First-principles data

Calculations on Mg3ZnO4 in Pm-3m (-1% biaxial strain in the (001) plane) with DFT-PBEsol yield an arithmetic mean of the Voigt and Reuss shear moduli of 114.4 GPa, a polycrystalline Young's modulus (Hill) of 281.6 GPa, a strain-induced change in total energy of 2.184 meV/atom, a mean in-plane stress σ_∥ (positive = tensile) of -3.188 GPa and a ν_H of 0.231.

With PET-OMAD-S (machine-learned potential), we obtain for hafnium(IV) selenide (HfSe2) in P21/c, No. 14 an arithmetic mean of the Voigt and Reuss shear moduli of 39.04 GPa, a polycrystalline Young's modulus (Hill) of 96.10 GPa, a ν_H of 0.231, a polycrystalline longitudinal sound velocity of 3.640 km/s, an isotropic aggregate V_S of 2.154 km/s and an elastic Debye temperature θ_D of 253.0 K.

Calculations on wurtzite MgTe in P63mc with DFT-PBEsol yield an arithmetic mean of the Voigt and Reuss shear moduli of 11.13 GPa, a polycrystalline Young's modulus (Hill) of 30.30 GPa, a stiffness matrix element C11 of 52.51 GPa, a stiffness matrix element C12 of 31.01 GPa and a stiffness matrix element C13 of 26.26 GPa.

With PET-OMAD-S (machine-learned potential), we obtain for B1 potassium fluoride (at p = 10 GPa) an arithmetic mean of the Voigt and Reuss shear moduli of 23.65 GPa, a polycrystalline Young's modulus (Hill) of 64.30 GPa, a stiffness matrix element C11 of 173.0 GPa, a stiffness matrix element C12 of 28.03 GPa, a stiffness matrix element C44 of 8.52 GPa and a ν_H of 0.360. Experimentally, KF (Fm-3m) at ambient pressure has a shear modulus of 16 GPa, a Young's modulus of 41 GPa, a C11 of 65.6 GPa (single crystal, 300 K) and a Poisson's ratio of 0.28. Experimentally, KF (NaCl structure, Fm-3m) at ambient pressure has a C12 of 14.6 GPa (single crystal, 298 K, adiabatic, ultrasonic). Experimentally, KF (cubic, Fm-3m) at ambient pressure has a C44 of 12.5 GPa (single crystal, 298 K).

Calculations on MoGeC2 in R3m, No. 160 with PET-MAD-S 1.6 (machine-learned potential) yield an arithmetic mean of the Voigt and Reuss shear moduli of 86.32 GPa, a polycrystalline Young's modulus (Hill) of 223.6 GPa, a stiffness matrix element C11 of 300.5 GPa, a stiffness matrix element C12 of 84.85 GPa, a stiffness matrix element C13 of 131.5 GPa and a stiffness matrix element C33 of 360.0 GPa.

Calculations on diamond cubic Si in Fd-3m with PET-OMAD-S (machine-learned potential) yield an arithmetic mean of the Voigt and Reuss shear moduli of 50.73 GPa, a polycrystalline Young's modulus (Hill) of 127.6 GPa, a stiffness matrix element C11 of 137.4 GPa, a stiffness matrix element C12 of 63.01 GPa, a stiffness matrix element C44 of 62.44 GPa and a ν_H of 0.258. When it is measured, the shear modulus is 66.2 GPa, the Young's modulus is 161 GPa (polycrystal, approximate value), the C11 is 166 GPa (diamond, single crystal, pure), the C12 is 63.94 GPa (cubic, single crystal, 298 K), the C44 is 79.62 GPa (single crystal, 300 K) and the Poisson's ratio is 0.22 (polycrystal, polysilicon).

Calculations on Ta3Ru2W in P4/mmm, No. 123 with MACE-MPA-0 (machine-learned potential) yield an arithmetic mean of the Voigt and Reuss shear moduli of 81.19 GPa, a polycrystalline Young's modulus (Hill) of 219.8 GPa, a stiffness matrix element C11 of 345.4 GPa, a stiffness matrix element C12 of 213.7 GPa, a stiffness matrix element C13 of 187.8 GPa and a stiffness matrix element C33 of 386.0 GPa.

With PET-OMat-S (machine-learned potential), we obtain for half-Heusler LiCdN an arithmetic mean of the Voigt and Reuss shear moduli of 19.46 GPa, a polycrystalline Young's modulus (Hill) of 55.01 GPa, a stiffness matrix element C11 of 194.3 GPa, a stiffness matrix element C12 of 61.55 GPa, a stiffness matrix element C44 of 5.68 GPa and a ν_H of 0.413.